DFT results

When TaZrSi₄ (No. 6) is calculated with SCAN, the theoretical energy band gap is 0.00 eV.
When NiZr₆Te₂ (No. 189) is calculated with LDA, the a is 7.597 Å and the unit cell dimension c is 3.636 Å.
We ran SevenNet-l3i5 (machine-learned potential) on Zr2Si (I4/mcm) and found that its mean atomic volume is 19.5 Å^3/atom. Experimentally, it has a volume of 19.29 Å³/atom (diffraction).
We ran PBE on B2 TiCo(1 1 0) (No. 221) (film 8.4 angstroms in thickness) and found that its vacuum work function is 4.08 eV.